{"compound": "KNa3Mg4Sb4", "space_group": "I4mm", "method": "GGA-PBEsol", "remark": "doubtful", "effective mass of electrons [m₀]": 0.57}
{"compound": "rhombohedral AlBN₂", "space_group": "R3m, no. 160", "method": "GGA-PBEsol", "effective mass of electrons [m₀]": 0.42}
{"compound": "tetragonal Al₂BP₃", "space_group": "I4̄m2, no. 119", "system": "-0.5% uniaxial strain parallel to [100]", "method": "optB86b-vdW", "effective mass of electrons [m₀]": 0.34}
{"compound": "wurtzite ZnO", "space_group": "P63mc", "system": "+3.6% biaxial strain in the (0001) plane, other dimensions held", "method": "GLLB-SC", "effective mass of electrons [m₀]": 0.22, "measured": "unstrained ZnO (P63mc): electron mass 0.24 m_e (298 K)"}
{"compound": "half-Heusler TiCoSb", "space_group": "F-43m", "system": "+2.4% biaxial strain in the (001) plane", "method": "GLLB-SC", "remark": "doubtful", "effective mass of electrons [m₀]": 1.42}
{"compound": "rhombohedral NaTaN₂", "space_group": "R3̄m, no. 166", "method": "r²SCAN", "effective mass of electrons [m₀]": 0.61}
{"compound": "wurtzite zinc monosulfide", "system": "-2% uniaxial strain parallel to [0001]", "method": "vdW-DF", "effective mass of electrons [m₀]": 0.17, "measured": "unstrained ZnS (P63mc): electron mass 0.28 m_e (experimental value quoted from Madelung's 1992 compilation)"}
{"compound": "rhombohedral LaOF (lanthanum oxide fluoride)", "space_group": "R3̄m, no. 166", "system": "in the unit cell of YOF", "method": "DFT-LDA", "effective mass of electrons [m₀]": 1.33}
{"compound": "trigonal CaAlSiH", "space_group": "P3m1, no. 156", "system": "(0001) plane strained biaxially by -3%, remaining dimensions unchanged", "method": "GGA-PBEsol", "remark": "doubtful: the gap is so narrow that the bands may be inverted", "effective mass of electrons [m₀]": 0.40}
{"compound": "zinc-blende gallium monophosphide", "space_group": "F4̄3m, no. 216", "system": "P = 1 GPa", "method": "r²SCAN", "effective mass of electrons [m₀]": 0.30, "measured": "GaP (F-43m) at ambient pressure: electron mass 0.34 m_e (minimum on [100] axis, liquid-helium temperature)"}
{"compound": "tetragonal KNa₂CuO₂", "space_group": "I4mm, no. 107", "system": "P = 4 GPa", "method": "DFT-LDA", "remark": "doubtful", "effective mass of electrons [m₀]": 0.93}
{"compound": "rhombohedral LiO₃Br", "space_group": "R3m, no. 160", "method": "GGA-PBEsol", "effective mass of electrons [m₀]": 0.82}
{"compound": "trigonal ZrSiC₂", "space_group": "P3m1, no. 156", "method": "GGA-PBE", "remark": "doubtful", "effective mass of electrons [m₀]": 0.25}
{"compound": "tetragonal ordered Ga₀.₅Al₀.₅P", "space_group": "P4̄m2, no. 115", "system": "(110) biaxial strain, ε = +1.2%", "method": "GGA-PBE", "effective mass of electrons [m₀]": 0.36}
{"compound": "trigonal ordered In₀.₅Al₀.₅P", "space_group": "P3m1, no. 156", "system": "(0001) biaxial strain, ε = -4.5%", "method": "GGA-PBE", "effective mass of electrons [m₀]": 0.36}
{"compound": "trigonal CaMg₂Bi₂", "space_group": "P3̄m1, no. 164", "system": "P = 2 GPa", "method": "GLLB-SC", "effective mass of electrons [m₀]": 0.31}